First-principles data

Task: estimate the DFT (r2SCAN) result for rhombohedral AsCdNTh [R3̄m] ([112̄0] axis strained by +1.5%, remaining dimensions unchanged) (remark: without LO-TO splitting).
Answer: ω_max(Γ) 542 cm⁻¹

Q: What does DFT (PBEsol) give for orthorhombic BaCaGe₆Ir₂ [Amm2] (under 9 GPa) (remark: without LO-TO splitting)?
A: The ω_max(Γ) is 287 cm⁻¹.

Q: What does vdW-DF3-opt2 give for trigonal Cd₂SeTe [P3m1] (remark: without LO-TO splitting)?
A: The ω_max(Γ) is 170 cm⁻¹.

Q: What does DFT (LDA) give for L12 Pd₃Pt ((001) biaxial strain, ε∥ = -3%, ε⊥ = 0) (remark: without LO-TO splitting)?
A: The ω_max(Γ) is 272 cm⁻¹.

Q: What does PET-OMat-S+D3(BJ) (machine-learned potential) give for SrZnAsI [R-3m] (remark: without LO-TO splitting)?
A: The ω_max(Γ) is 204 cm⁻¹.

Q: What does DFT (PBEsol) give for tetragonal NiTa [P4/mmm] (in the TaPt lattice) (remark: without LO-TO splitting)?
A: The ω_max(Γ) is 139 cm⁻¹.

Q: What does rVV10 give for rhombohedral GeSbTe₃ [R3̄] (remark: without LO-TO splitting)?
A: The ω_max(Γ) is 265 cm⁻¹.

Task: estimate the WC result for chalcopyrite AgGaS₂ (+0.75% axial strain in the [001] direction) (remark: without LO-TO splitting).
Answer: ω_max(Γ) 353 cm⁻¹
When unstrained AgGaS2 (I-42d) is measured, the highest zone-centre phonon is 368 cm⁻¹ (a transverse E mode).

Task: estimate the PET-OMAD-S+D3(BJ) (machine-learned potential) result for monoclinic AlO₄W [C2/m] (remark: without LO-TO splitting).
Answer: ω_max(Γ) 876 cm⁻¹

Q: What does hybrid DFT (HSE06) give for trigonal Cd₃S₂Te₂Zn [P3m1] (under 6 GPa) (remark: without LO-TO splitting)?
A: The ω_max(Γ) is 341 cm⁻¹.

Task: estimate the DFT (r2SCAN) result for trigonal Ag₂CaP₂Sr [P3̄m1] (remark: without LO-TO splitting).
Answer: ω_max(Γ) 251 cm⁻¹

Q: What does DFT (r2SCAN) give for rhombohedral CoNi₂Pd [R3m] ((0001)-plane biaxial strain: +1.2%) (remark: without LO-TO splitting)?
A: The ω_max(Γ) is 294 cm⁻¹.

Q: What does HISS give for eta-N₂Ti₃ (remark: without LO-TO splitting)?
A: The ω_max(Γ) is 586 cm⁻¹.

Task: estimate the CHGNet 0.3.0+D3(BJ) (machine-learned potential) result for tetragonal MoO₈SiY₂ [I4̄] (in the Y₂GeMoO₈ lattice) (remark: without LO-TO splitting).
Answer: ω_max(Γ) 840 cm⁻¹

Q: What does DFT (PBEsol) give for rhombohedral Mg₂SeTe [R3m] ((0001)-plane biaxial strain: -2.4%) (remark: without LO-TO splitting)?
A: The ω_max(Γ) is 307 cm⁻¹.

Q: What does PET-MAD-S 1.6 (machine-learned potential) give for pyrite-type SnO2 [Pa-3] (+2.25% shear strain between [110] and [001]) (remark: without LO-TO splitting)?
A: The ω_max(Γ) is 664 cm⁻¹.
Measurements on unstrained SnO2 (rutile, P42/mnm) find a highest zone-centre phonon of 776 cm⁻¹ (B2g Raman).